HSE06@PBE run on trigonal AlAsGa₂P₂ (P3m1, no. 156), -3.6% biaxial strain parallel to (0001) finished: calculated energy gap = 1.53 eV
PW91 run on Na (Im-3m) finished: atomic volume = 36.6 Å^3/atom; vs expt.: volume 37.98 Å³/atom (78 K, diffraction)
PBEsol run on trigonal C₅Si₃Ti₂ (P3m1, no. 156), 5 GPa finished: atomic volume = 11.0 Å^3/atom
PBEsol run on Mg3Zn5O8 (P3m1), P3m1 order with 38% unlike pairs finished: E − E(P3m1 order, 12% unlike pairs) = -3.035 meV/atom
PBEsol run on monoclinic Mo₂S₂Sb (P2₁/m, no. 11), -1% biaxial strain parallel to (001) finished: atomic volume = 18.2 Å^3/atom; vs expt.: unstrained Mo2S2Sb (P21/m): volume 18.68 Å³/atom (diffraction)
r2SCAN run on cesium bismuth bromide perovskite, +4.5% [1-100] uniaxial strain finished: CBM effective mass = 0.44 mₑ
PBE run on cubic potassium hexafluorocobaltate(III) (Fm-3m, no. 225) finished: net spin moment = 0.40 μ_B/atom
EAM (force field) run on W7Ta (P-4m2) finished: bulk modulus = 259 GPa
PET-OMat-S+D3(BJ) (machine-learned potential) run on PbSnBr6 (R3) finished: formation energy = -1.04 eV atom⁻¹
PBE run on TiVCSn (P3m1), on the lattice of GaVCSn finished: nearest-neighbor distance averaged over all atoms = 2.111 Å, avg. NN distance at the Ti site (3 neighbors) = 1.986 Å
PBEsol run on tetragonal Bi₂ClLaO₄ (P4/mmm, no. 123) finished: CBM effective mass = 0.27 mₑ
PBEsol run on orthorhombic NbO₄Sb (Pna2₁, no. 33), +0.5% biaxial strain parallel to (001) finished: calculated minimum vertical band gap = 2.753 eV; vs expt.: unstrained NbO4Sb (Pna21): band gap 3.12 eV (powder)
PET-OMAD-S (machine-learned potential) run on trigonal AlN₄Y₃ (P3m1, no. 156), with the lattice vectors of In₃AlN₄ finished: elastic modulus C44 = 16.10 GPa, Poisson's ratio (Hill) = 0.442, isotropic aggregate V_P = 6.543 km/s, polycrystalline transverse sound velocity = 2.110 km/s, θ_D^el = 295.1 K
PBEsol run on B2 FeV finished: bulk modulus = 237 GPa; vs expt.: bulk modulus 176 GPa (ultrasonic pulse-echo)
PBEsol run on Ga2BP3 (Imm2), at 5 GPa finished: atomic volume = 16.1 Å^3/atom
HSE06 run on rhombohedral SbScSe₂Te (R3m, no. 160) finished: calculated energy gap = 1.39 eV
LDA run on trigonal ordered GaTe₀.₂₅Se₀.₂₅S₀.₅ (P3m1, no. 156), +0.5% biaxial strain parallel to (0001) (remark: doubtful: the gap is so narrow that the bands may be crossed or inverted) finished: calculated minimum vertical band gap = 0.133 eV
PBE run on rhombohedral Fe₆Ta₇ (R-3m, no. 166) finished: near-Fermi-level density of states (DOS, window half-width ≈ 0.4 eV) = 0.993 states/eV per atom, spin polarization around the Fermi energy = -10.37 %, highest spin moment of any atom = 1.352 Bohr magnetons
PBEsol run on WC-type niobium mononitride, +3% strain along [1-100], no Poisson relaxation (remark: without LO-TO splitting) finished: highest phonon wavenumber at q = 0 (without LO–TO splitting) = 519 1/cm
AM05 run on rhombohedral ordered Mg₀.₆₂₅Zn₀.₃₇₅O (R3m, no. 160) finished: calculated energy gap = 1.88 eV
PBE run on tetragonal Mg₂O₃Zn (I4/mmm, no. 139) finished: atomic volume = 9.8 Å^3/atom
PET-OMat-S (machine-learned potential) run on rhombohedral C₂NbTiW (R3m, no. 160) finished: atomic volume = 12.3 Å^3/atom
PBEsol run on wurtzite InP (P63mc), -0.8% uniaxial strain along [1-100] finished: calculated minimum vertical band gap = 0.609 eV; vs expt.: InP (P63mc): band gap 1.42 eV (nanostructure, 300 K, photoluminescence)
r2SCAN run on trigonal CaO₂TeTi (P3m1, no. 156), [0001]–[1-100] shear strain: +2.25% finished: near-Fermi-level density of states (DOS, window half-width ≈ 0.2 eV) = 0.144 states/eV per atom, strain energy E_s = 1.284 meV/atom, shear component of the stress tensor = 1.085 GPa